Li₉NS₃ (space group Pm-3m)
functional: HISS
theoretical max. energy gap near E_F: 4.020 eV
theoretical ε(lowest unoccupied) − ε(highest occupied): 4.020 eV

Ge₆STe₅ (space group P1)
functional: DFT-HSE06
theoretical max. energy gap near E_F: 0.592 eV
theoretical ε(lowest unoccupied) − ε(highest occupied): 0.592 eV

SrGeN₂ (space group P2₁/c)
functional: DD-r²SCANH
theoretical max. energy gap near E_F: 4.657 eV
theoretical ε(lowest unoccupied) − ε(highest occupied): 4.657 eV

ZrTiGe2O8 (space group P2)
functional: DFT (LDA)
theoretical max. energy gap near E_F: 2.576 eV
theoretical ε(lowest unoccupied) − ε(highest occupied): 2.576 eV

Sc₂InAl₃N₆ (space group Pmm2), mercury incorporated on the aluminum sublattice (site 3 of 3), 1 of 12 replaced
functional: DFT-HSE06
theoretical max. energy gap near E_F: 0.946 eV
theoretical ε(lowest unoccupied) − ε(highest occupied): 0.946 eV
cell spin magnetic moment: 1 Bohr magnetons
largest local magnetic moment (spin contribution): 0.185 Bohr magnetons

CdSnSCl₂ (space group Cmcm)
functional: mBEEF
theoretical max. energy gap near E_F: 2.981 eV
theoretical ε(lowest unoccupied) − ε(highest occupied): 2.981 eV
experimental value: CdSnSCl2 (orthorhombic): band gap 2.87 eV

KCuS (space group Pnma), cadmium incorporated on the copper sublattice, 1 of 8 replaced
functional: DFT (LDA)
remark: doubtful: the moment doesn't fit the electron count, so bands are partly filled on this k-mesh
theoretical max. energy gap near E_F: 1.202 eV
theoretical ε(lowest unoccupied) − ε(highest occupied): 0.000 eV

CsFe₂S₃ (space group C2/m), neutral cesium-site vacancy, 24 atoms per supercell
functional: HSEsol
remark: doubtful: the run may have ended in a false, metastable or unconverged electronic or spin state
theoretical max. energy gap near E_F: 2.071 eV
theoretical ε(lowest unoccupied) − ε(highest occupied): 0.000 eV
cell spin magnetic moment: 0.000 Bohr magnetons

barium manganese niobate (space group P-3m1)
functional: sX-LDA
theoretical max. energy gap near E_F: 3.605 eV
theoretical ε(lowest unoccupied) − ε(highest occupied): 3.605 eV
largest local magnetic moment (spin contribution): 4.678 Bohr magnetons
experimental value: ordered moment 4.91 μB (for Mn, 1.5 K, neutron powder diffraction)

copper(II) metasilicate (space group Pmma)
functional: CAM-B3LYP
remark: not the ground state
theoretical max. energy gap near E_F: 7.061 eV
theoretical ε(lowest unoccupied) − ε(highest occupied): 7.061 eV
largest local magnetic moment (spin contribution): 0.779 Bohr magnetons
experimental value: CuSiO3 (dehydrated dioptase, R-3): band gap 3.52 eV (powder, 300 K, UV-VIS reflectance)

InGa₃N₄ (space group I-42m), neutral antisite gallium on the indium sublattice, 32 atoms per supercell
functional: DFT-HSE06
theoretical max. energy gap near E_F: 2.224 eV
theoretical ε(lowest unoccupied) − ε(highest occupied): 2.224 eV
experimental value: In0.25Ga0.75N (alloy, wurtzite, P63mc): band gap 2.71 eV (film, spectroscopic ellipsometry)

Al₇P₂AsSb₄ (space group R3m), lead incorporated on the aluminum sublattice (site 3 of 7), 1 of 28 replaced
functional: DFT-HSE06
remark: doubtful
theoretical max. energy gap near E_F: 0.208 eV
cell spin magnetic moment: 0.500 Bohr magnetons
largest local magnetic moment (spin contribution): 0.109 Bohr magnetons

Ba₂NCl (space group R-3m), oxygen incorporated on the chlorine sublattice, 14.3% O-doped
functional: r²SCAN+D3(BJ)-ATM
theoretical max. energy gap near E_F: 1.281 eV
theoretical ε(lowest unoccupied) − ε(highest occupied): 0.000 eV

La₂FeAlO₆ (space group I4/m), neutral iron-site vacancy, 40 atoms per supercell
functional: OFR2
remark: not the ground state; doubtful
theoretical max. energy gap near E_F: 0.216 eV

Cd₄Hg₃SeTe₆ (space group P1), neutral tellurium-site vacancy (site 3 of 6), 28 atoms per supercell
functional: GW (G0W0 from HSE06)
theoretical max. energy gap near E_F: 1.492 eV
theoretical ε(lowest unoccupied) − ε(highest occupied): 1.492 eV

BaSrGa₄O₈ (space group P-31m), neutral gallium-site vacancy, 42 atoms per supercell
functional: PBE0
theoretical max. energy gap near E_F: 2.591 eV
theoretical ε(lowest unoccupied) − ε(highest occupied): 1.081 eV
cell spin magnetic moment: 3 Bohr magnetons
largest local magnetic moment (spin contribution): 0.741 Bohr magnetons

RbCuC2 (space group P42/mmc), neutral Rb interstitial, 32-atom cell
functional: DFT-r2SCAN
theoretical max. energy gap near E_F: 1.903 eV
theoretical ε(lowest unoccupied) − ε(highest occupied): 0.000 eV

Na2AuSb (space group Cmcm)
functional: DFT-HSE06
theoretical max. energy gap near E_F: 0.659 eV
theoretical ε(lowest unoccupied) − ε(highest occupied): 0.659 eV

Be₃Cd₂Zn₂Se₇ (space group Cm)
functional: DFT-HSE06
theoretical max. energy gap near E_F: 2.207 eV
theoretical ε(lowest unoccupied) − ε(highest occupied): 2.207 eV

kesterite Cu2ZnGeS4 (space group I-4), Sc substituting for Zn, 1 in 5
functional: DFT (LDA)
remark: doubtful: the moment doesn't fit the electron count, so bands are partly filled on this k-mesh
theoretical max. energy gap near E_F: 0.569 eV
theoretical ε(lowest unoccupied) − ε(highest occupied): 0.000 eV
experimental value: undoped Cu2ZnGeS4 (I-4): band gap 2.25 eV (single crystal, spectroscopic ellipsometry at room temperature)

Bi5SbS3Te6, neutral S vacancy (site 2 of 3) in a sheet, 30-atom cell
functional: DFT-HSE06
remark: doubtful: the cells may differ in a second way, such as a distortion that only some of them made, so their differences needn't come from the stated change
theoretical max. energy gap near E_F: 1.208 eV
theoretical ε(lowest unoccupied) − ε(highest occupied): 1.208 eV

orthorhombic lanthanum yttriate (space group Pnma), lutetium incorporated on the lanthanum sublattice, 1 of 8 replaced
functional: optB88-vdW
theoretical max. energy gap near E_F: 4.820 eV
theoretical ε(lowest unoccupied) − ε(highest occupied): 4.820 eV

ZrSi2O6 (space group C2/c)
functional: HISS
theoretical max. energy gap near E_F: 7.841 eV
theoretical ε(lowest unoccupied) − ε(highest occupied): 7.841 eV

Sr3Ga3N5 (space group P-1), neutral Sr vacancy (site 3 of 3), 44-atom cell
functional: HSE12
theoretical max. energy gap near E_F: 1.600 eV
theoretical ε(lowest unoccupied) − ε(highest occupied): 1.600 eV
cell spin magnetic moment: 2 Bohr magnetons
largest local magnetic moment (spin contribution): 0.691 Bohr magnetons